Within HSE06 hybrid DFT, GaNi₂Ti [#123] ((001) in-plane biaxial strain of +0.8%) is found to have a density of states within about 0.2 eV of the Fermi energy of 0.509 states/eV per atom and an average band velocity magnitude at EF of 3.810 10⁵ m/s.
Within r2SCAN meta-GGA, Fe₂O₉RuSr₃ [#164] is found to have a density of states within about 0.4 eV of the Fermi energy of 0.187 states/eV per atom, a spin polarisation near the Fermi level of 9.85 % and a largest atomic spin magnetic moment of 3.591 Bohr magnetons.
NV₆ [#162] was studied in HSE06 hybrid DFT, where its calculated band gap Eg equals 0.00 eV.
C6FI2N3O6 [C2] (+2% uniaxial strain along [001], other dimensions held) was studied in rVV10, where its strain energy Es equals 0.764 meV per atom and its uniaxial stress σ (positive in tension) equals 0.671 GPa.
Hf2FeCoNi2GaAl [Pmm2] was studied in SevenNet-0 (machine-learned potential), where its isotropic shear modulus μ (Hill approximation) equals 28.56 GPa, its Hill-averaged Young's modulus equals 80.88 GPa, its νH equals 0.416, its vL (polycrystal) equals 4.392 km s⁻¹, its transverse wave speed cT in a polycrystalline solid equals 1.664 km s⁻¹ and its elastic-constant Debye temperature TD equals 234.3 K.
In experiments on TiNiSn (F-43m), the bulk modulus is 124.9 GPa. Within BLYP, half-Heusler titanium nickel stannide [#216] is found to have a compression modulus of 122 GPa.
Ge₂RuTa₂ [#127] (at the lattice parameters of Hf₂RuGe₂) was studied in PBEsol+DMFT, where its highest long-lived on-site d-electron moment in the paramagnetic (PM) phase equals 0.053 Bohr magnetons, its maximum short-time (τ = 0) d-shell moment equals 1.489 Bohr magnetons and its ratio of the quasiparticle effective mass to the band mass equals 1.032.
FeIr₃ [#221] (ε_[001] = -1.6%, uniaxial) was studied in PET-OMat-S (machine-learned potential), where its strain energy Es equals 3.099 meV per atom and its uniaxial stress σ (positive in tension) equals -4.354 GPa.
Within r2SCAN+D3(BJ), Hf2ReS3Se3 [Cm] (+0.5% biaxial strain in the (001) plane) is found to have a density of states within about 0.2 eV of the Fermi energy of 0.166 states/eV per atom, a strain energy Es of 0.339 meV per atom and a mean biaxial stress (tension positive) of 0.510 GPa.
Within ωB97X, Ba2SeH2 [I4/mmm] is found to have a calculated Eg (direct) of 7.645 eV.
C₄Nb₆TaW [#156] was studied in r2SCAN meta-GGA, where its a-axis length equals 3.121 Å, its unit cell dimension c equals 19.70 Å, its calculated density equals 9.691 g/cm3, its average distance from each atom to its closest neighbor equals 2.182 Å, its shortest Ta–neighbor distance in the first coordination shell equals 2.183 Å and its maximum distance from Ta to its first-shell neighbors equals 2.183 Å.
Al₂Co₂FePtTi₂ [#115] was studied in PBEsol+SOC, where its density of states within about 0.2 eV of the Fermi energy equals 0.519 states/eV per atom, its largest atomic spin magnetic moment equals 0.811 Bohr magnetons and its highest atom-resolved orbital moment mL in absolute value equals 0.011 Bohr magnetons.
Within vdW-DF-C09, AgB₂F₈Ni [#164] is found to have a spin polarisation near the Fermi level of -81.65 % and a largest atomic spin magnetic moment of 1.113 Bohr magnetons.
Within r2SCAN meta-GGA, Ge₂Hf₂TaV [#71] is found to have a mean atomic volume of 17.2 Å³ per atom.
Within OFR2, CrTi2ZrN4 [R3m] is found to have a magnetic moment of 0.26 μ_B/atom.
Within r2SCAN meta-GGA, CN₄Nb₅ [#166] (pressurized to 1.5 GPa) (remark: doubtful) is found to have a density of states within about 0.2 eV of the Fermi energy of 0.440 states/eV per atom.